Computed values

We ran r²SCAN on Fe5Si [P-62m] (+0.5% biaxial strain in the (0001) plane) and found that its electronic density of states near the Fermi level (within about 0.2 eV) is 0.749 states/eV per atom, its spin polarisation of the electronic states near the Fermi level is -57.59 % and its largest local spin magnetic moment μ_spin is 2.683 Bohr magnetons.
We ran HSE06 on Nb2WVO8 [#65] (remark: not the ground state; doubtful: it includes the strain energy of another functional's geometry) and found that its ΔHf is -2.46 eV atom⁻¹.
When C8H10P2 [#14] (at 1 GPa) is calculated with HSE06+BSE, the exciton binding energy (lowest direct state) is 1.869 eV.
Experimentally, SiC (P3m1) has a volume of 10.33 Å³/atom (diffraction). When 36H-SiC [#156] is calculated with EDIP (force field), the volume is 10.4 Å3/atom.
When rock-salt LaN [#225] (at 6 GPa) is calculated with revTPSS, the calculated electronic band gap is 0.00 eV.
When AgInSn [#160] is calculated with PET-OMAD-S (machine-learned potential) (remark: doubtful: it relaxed to a cell whose proportions differ from the given one's by over 8%), the ΔHf is 0.05 eV atom⁻¹.
We ran WC on RuAl2 [#139] (+1% uniaxial strain along [110]) and found that its strain energy Es is 1.307 meV/atom and its tension-positive uniaxial stress is 2.996 GPa.
We ran r²SCAN on Al5As4Sb [#44] (+3.6% biaxial strain in the (001) plane) and found that its volume is 24.9 Å3/atom.
Experiment gives NbNi3 (Pmmn) a volume of 12.32 Å³/atom (diffraction). When NbNi3 [#59] is calculated with SevenNet-l3i5 (machine-learned potential), the volume is 12.4 Å3/atom.
We ran r2SCAN+D4 on GaB3N4 [#44] (at 2 GPa) (remark: doubtful) and found that its reciprocal of the direction-averaged inverse hole effective mass is 0.737 m_e.
When Mg2ZnHgSe4 [#8] (+2% uniaxial strain along [100], other dimensions held) is calculated with DD-PBE0, the calculated lowest direct bandgap is 1.818 eV.
Experimentally, unstrained Ga2SeTe2 (defect zincblende, vacancies without long-range order, F-43m) has a band gap of 1.27 eV (optical transmission and reflectance). When Ga2SeTe2 [#44] (+2.25% uniaxial strain along [100]) is calculated with M06, the calculated electronic band gap is 2.43 eV.